Simulation summary

r2SCAN run on AcAuZn (P63/mmc, No. 194) finished: abs. cross section per particle volume (small sphere in water, 400–700 nm) = 35 μm²/μm³, abs. cross section per particle volume (small sphere in water, 700–1350 nm) = 3.4 μm²/μm³
r2SCAN+rVV10 run on Ba3CrU2S9 (P-3m1, No. 164) finished: magnetization = 0.18 T, DOS spin polarization at EF = 100 %
r2SCAN+U run on Ca2NiAsO6 (P21/m, No. 11) finished: electron occupation of the 2p subshell per oxygen atom = 5.1, centroid of the occupied O 2p PDOS (E_VBM = 0) = -2.23 eV
r2SCAN+rVV10 run on Pd3VTe4 (R3m, No. 160) finished: 4d-projected local density of states at the Fermi level per eV per palladium atom = 0.33, 3d-projected local density of states at the Fermi level per eV per vanadium atom = 0.69, 5s-projected local density of states at the Fermi level per eV per tellurium atom = 0.007, 5p-projected local density of states at the Fermi level per eV per tellurium atom = 0.39
r2SCAN run on PdCu5Al2 (Pbam, No. 55) finished: formation enthalpy = -0.29 eV per atom
r2SCAN run on K2CaTiO4 (Pmn21, No. 31) finished: electron effective mass me* along the c direction = 0.62 m₀, me* along a = 0.69 m₀, electron effective mass along the b axis = 0.78 m₀
r2SCAN run on BaIr6In12 (R-3m, No. 166) finished: density of states at the Fermi level with spin-orbit coupling = 0.35 per eV per atom
r2SCAN run on NbAs (Pnma) finished: compression modulus = 145 GPa; vs lab value: NbAs (tetragonal, I41md): bulk modulus = 179.6 GPa (powder, 300 K, high-pressure XRD)
r2SCAN run on Zr3PdC (Cmcm, No. 63) finished: volume per atom = 17.7 A^3/atom
r2SCAN run on Rb2LiGaF6 (R-3m, No. 166) finished: electron occupation of the 2p subshell per fluorine atom = 5.7, centroid of the occupied F 2p PDOS (E_VBM = 0) = -1.07 eV
HSE06 run on Cs3MoReO8 (R3m, No. 160) finished: theoretical Eg^dir = 4.66 eV, theoretical Eg (with SOC) = 4.62 eV, theoretical SOC-corrected minimum direct gap = 4.64 eV
r2SCAN run on CsSb(PO4)2 (P-3) finished: electron occupation of the 3p subshell per phosphorus atom = 1.1, centroid of the occupied P 3p PDOS (E_VBM = 0) = -5.08 eV, electron occupation of the 2p subshell per oxygen atom = 5.1, centroid of the occupied O 2p PDOS (E_VBM = 0) = -2.78 eV
r2SCAN run on K2Gd4Cu4S9 (C2/m, No. 12) finished: formation enthalpy = -1.63 eV per atom
r2SCAN run on EuCo2As2 (I4/mmm, No. 139) finished: occupied As 4s band centre relative to EF = -12.03 eV, electron occupation of the 4p subshell per arsenic atom = 3.6, occupied As 4p band centre relative to EF = -4.34 eV
r2SCAN run on Ta2CuZn (P4mm) finished: electron occupation of the 5d subshell per tantalum atom = 4.2, occupied Ta 5d band centre relative to EF = -2.13 eV, electron occupation of the 3d subshell per copper atom = 9.7, occupied Cu 3d band centre relative to EF = -3.42 eV, electron occupation of the 3d subshell per zinc atom = 9.9, occupied Zn 3d band centre relative to EF = -7.51 eV
r2SCAN+rVV10 run on La4SiAsTe2 (P2/m) finished: compression modulus = 62 GPa